Computed values

We ran MACE-MPA-0 (machine-learned potential) on O6S2TeY6 (P-31m, no. 162) (remark: without LO-TO splitting) and found that its highest zone-center phonon is 443 cm⁻¹.

When AuNi2Zn (P4/mmm, no. 123) is calculated with DFT (PBEsol) (remark: without LO-TO splitting), the highest zone-center phonon is 246 cm⁻¹.

We ran SevenNet-0 (machine-learned potential) on CoMn2VO6 (R3) (remark: without LO-TO splitting) and found that its highest zone-center phonon is 628 cm⁻¹.

We ran DFT (PBEsol) on MgOs2Ta (P4/mmm, no. 123) (remark: without LO-TO splitting) and found that its highest zone-center phonon is 353 cm⁻¹.

We ran rVV10 on C28H26Ge2 (P-1, no. 2) (remark: without LO-TO splitting) and found that its highest zone-center phonon is 3147 cm⁻¹.

When Bi2MnO6 (P-31m, no. 162) is calculated with PET-OMat-S (machine-learned potential) (remark: not the ground state; without LO-TO splitting), the highest zone-center phonon is 518 cm⁻¹.

When Ag3Ba4Rh (R-3m, no. 166) is calculated with PET-MAD-S 1.6 (machine-learned potential) (remark: without LO-TO splitting), the highest zone-center phonon is 98 cm⁻¹.

When C7H9NO2S (P1, no. 1) (P = 2 GPa) is calculated with PET-OMAD-S+D3(BJ) (machine-learned potential) (remark: without LO-TO splitting), the highest zone-center phonon is 3347 cm⁻¹.

When ordered Al0.5Ga0.5Sb0.75As0.25 (P3m1, no. 156) is calculated with PET-OMat-S (machine-learned potential) (remark: without LO-TO splitting), the highest zone-center phonon is 317 cm⁻¹.

When C4Nb4Ta (I4/m, no. 87) is calculated with MACE-MPA-0 (machine-learned potential) (remark: without LO-TO splitting), the highest zone-center phonon is 667 cm⁻¹.

We ran r2SCAN meta-GGA on ordered In0.25Ga0.75As0.75Sb0.25 (P3m1, no. 156) (remark: without LO-TO splitting) and found that its highest zone-center phonon is 256 cm⁻¹.

We ran MACE-MPA-0 (machine-learned potential) on Bi2CuNaO2Se2 (P-4m2, no. 115) (remark: without LO-TO splitting) and found that its highest zone-center phonon is 393 cm⁻¹.

We ran DFT (PBEsol) on Ga2LaPt2 (P4/nmm, no. 129) (remark: without LO-TO splitting) and found that its highest zone-center phonon is 231 cm⁻¹.

When La5N4As (Immm) is calculated with SevenNet-0 (machine-learned potential) (remark: without LO-TO splitting), the highest zone-center phonon is 402 cm⁻¹.

We ran CHGNet 0.3.0 (machine-learned potential) on AlB2-type B2Hf (remark: without LO-TO splitting) and found that its highest zone-center phonon is 768 cm⁻¹.

When In3Pd4Y2 (P-3m1, no. 164) is calculated with SevenNet-l3i5 (machine-learned potential) (remark: without LO-TO splitting), the highest zone-center phonon is 159 cm⁻¹.

When cinnabar-type HgSe (P3_221, no. 154) (P = 1 GPa) is calculated with DFT-LDA (remark: without LO-TO splitting), the highest zone-center phonon is 210 cm⁻¹. Experiment gives HgSe (F-43m) at ambient pressure a highest zone-centre phonon of 133 cm⁻¹ (90 K, Raman scattering).

When C6H10O3 (P3_2, no. 145) is calculated with PET-OMat-S+D3(BJ) (machine-learned potential) (remark: without LO-TO splitting), the highest zone-center phonon is 3274 cm⁻¹.

When ScIn2YN4 (Pmm2) is calculated with MACE-MPA-0 (machine-learned potential) (remark: without LO-TO splitting), the highest zone-center phonon is 567 cm⁻¹.

We ran DFT-LDA on Cl (Cmce, no. 64) (remark: doubtful: it relaxed to a cell whose proportions differ from the given one's by over 8%; without LO-TO splitting) and found that its highest zone-center phonon is 453 cm⁻¹. Experimentally, it has a highest zone-centre phonon of 540 cm⁻¹ (15 K, Raman spectroscopy).

When Al2EuPt (R-3m, no. 166) is calculated with MACE-MPA-0 (machine-learned potential) (remark: without LO-TO splitting), the highest zone-center phonon is 337 cm⁻¹.

We ran DFT (PBEsol) on CaCl6Ni (R-3, no. 148) (remark: without LO-TO splitting) and found that its highest zone-center phonon is 345 cm⁻¹.

We ran SevenNet-l3i5 (machine-learned potential) on Hf2PdSi2 (P4/mbm) (remark: without LO-TO splitting) and found that its highest zone-center phonon is 457 cm⁻¹.

When Fe5InMn2 (I4/mmm, no. 139) is calculated with DFT (PBEsol) (remark: without LO-TO splitting), the highest zone-center phonon is 295 cm⁻¹.

When CrInO4 (P-3m1, no. 164) is calculated with PET-OMat-S (machine-learned potential) (remark: without LO-TO splitting), the highest zone-center phonon is 983 cm⁻¹.

When Ag2CaS4Si (Pmn2_1, no. 31) is calculated with PET-OMAD-S (machine-learned potential) (remark: without LO-TO splitting), the highest zone-center phonon is 516 cm⁻¹.

When LaCoGa6 (P4/mmm) is calculated with DFT (PBEsol) (remark: without LO-TO splitting), the highest zone-center phonon is 265 cm⁻¹.

When Al7MgSr2 (P-4m2, no. 115) is calculated with MACE-MPA-0 (machine-learned potential) (remark: without LO-TO splitting), the highest zone-center phonon is 324 cm⁻¹.

When AuMgRuTa (F-43m, no. 216) is calculated with DFT (PBEsol) (remark: without LO-TO splitting), the highest zone-center phonon is 292 cm⁻¹.

We ran HSE06 hybrid DFT on CdN2Zr (P3m1, no. 156) (remark: without LO-TO splitting) and found that its highest zone-center phonon is 659 cm⁻¹.

We ran r2SCAN+D3(BJ) on C22H18N2O2S4 (P2_1/c, no. 14) (remark: without LO-TO splitting) and found that its highest zone-center phonon is 3188 cm⁻¹.

When C2H4N2S2 (P21/c) (at 2 GPa) is calculated with rVV10 (remark: without LO-TO splitting), the highest zone-center phonon is 3067 cm⁻¹.